DFT results

| Crystal | Symmetry | Case | Theory | Remark | Result | expt. |
|---|---|---|---|---|---|---|
| barium lanthanum selenide BaLa2Se3 | P-3m1, #164 | neutral lanthanum-on-barium antisite, 24-atom cell | HSEsol | - | DOS within ~0.4 eV of E_F 0.417 states/eV per atom | - |
| CaRhNiSi2 | I-4m2 | (100) surface, 4.0 Å film | r²SCAN+rVV10 | - | DOS within ~0.2 eV of E_F 0.519 states/eV per atom | - |
| TiNb3CN3 | Pm-3m | P substituting for C, 1 in 4 | DFT-r2SCAN | - | substitution energy E_sub 2.1 eV | - |
| SrAuP | P63/mmc | (11-20) surface, 8.6 Å film | DFT-PBEsol | - | E_surf 0.9 J/m2 | - |
| monoclinic digallium trisulfide | - | bismuth replacing sulfur (site 2 of 3), 1 in 18 | DFT-PBEsol | doubtful | substitution energy E_sub 2.0 eV | - |
| U3FePt2Ga3 | P-6 | - | DFT-r2SCAN | doubtful | average volume per atom 19 Å3/atom | - |
| Sc-Hf-Ni compound ScHfNi | Pnma, #62 | (001) surface, 11.4 Å film | mBEEF | - | DOS within ~0.2 eV of E_F 0.909 states/eV per atom | - |
| V5S4 | I4/m | (101) surface, 11.8 Å film | DFT-HSE06 | - | E_vac − E_F 3.8 eV | - |
| Mn2Sr2OSe2F2 | I4/mmm, #139 | arsenic replacing selenium, 1 in 8 | DFT-r2SCAN | - | lattice parameter a 4.114 Å; c-axis length 19.01 Å; average of the 4 shortest interatomic distances from the doping site 2.640 Å; volume change per atom -0.545 % | - |
| AgC4N3 (silver(I) tricyanomethanide) | Ima2, #46 | copper replacing silver, 1 in 4 | r²SCAN+D4 | - | substitution energy E_sub -0.6 eV | - |
| Hf-Ta-Ir compound Hf2TaIr | P4/mmm, #123 | nickel replacing iridium, 1 in 8 | DFT-HSE06 | - | DOS within ~0.4 eV of E_F 0.649 states/eV per atom | - |
| silver chromium titanium selenide Ag2Cr2TiSe6 | P-31m, #162 | (10-11) surface, 8.3 Å film | DFT-HSE06 | - | maximum local spin moment 3.057 Bohr magnetons | - |
| Ru-Co-Cu compound Ru2Co3Cu5 | P-6m2, #187 | - | PET-OMat-S (machine-learned potential) | - | single-crystal elastic constant C44 62.48 GPa; Poisson's ratio (Voigt–Reuss–Hill average) 0.297 | - |
| Mn-Au-Zn compound MnAuZn2 | I-4m2, #119 | (100) surface, 4.0 Å film | DFT-HSE06 | - | magnetic moment per atom 1.2 μB per atom | - |
| fergusonite lanthanum orthoniobate | - | silver replacing niobium, 1 in 4 | r²SCAN50 | doubtful | computed largest E_g near the Fermi energy 5.548 eV | undoped LaNbO4 (monoclinic fergusonite, C2/c): band gap 4.35 eV (powder, UV-vis diffuse reflectance) |
| CrB-type GaSc | - | - | WC | - | DOS within ~0.2 eV of E_F 0.865 states/eV per atom; average v_F 3.042 10⁵ m/s | - |
| scandium niobium carbide ScNbC2 | P6_3/mmc, #194 | lanthanum replacing scandium, 1 in 8 | DFT-r2SCAN | - | lattice parameter a 3.394 Å; c-axis length 9.955 Å; average of the 6 shortest interatomic distances from the doping site 2.624 Å; volume change per atom 5.418 % | - |
| Ni5MgAsP | C2/c, #15 | - | PET-OMat-S (machine-learned potential) | - | shear sound speed (polycrystalline) 2.619 km/s; θ_D from elastic constants 373.2 K | - |
| Mn4Co3Ni | Fmm2 | - | MACE-MPA-0 (machine-learned potential) | - | bulk elastic modulus 87 GPa | - |
| Mg-Ni compound MgNi3 | P6_3/mmc, #194 | (0001) surface, 8.2 Å film | DFT-PBEsol | - | E_surf 1.8 J/m2 | - |
| Co3CuAl4 | P2/m | - | DFT-HSE06 | - | DOS within ~0.2 eV of E_F 0.279 states/eV per atom | - |
| Mg-Y-Pt compound Mg4YPt2 | P4_2/mnm, #136 | (001) surface, 11.1 Å film | r²SCAN+D3(BJ)-ATM | doubtful: it includes the strain energy of another functional's geometry | E_surf 1.3 J/m2 | - |
| Fe2GaSi | P4/mmm | neutral Fe vacancy, 32-atom cell, from the pure elements | DFT-r2SCAN | doubtful | defect formation enthalpy ΔH_f -0.2 eV | - |
| Ba-Ca-Ag compound Ba2Ca3Ag2 | C2/m, #12 | (001) surface, 8.8 Å film | DFT-HSE06 | - | computed E_g 0.0 eV | - |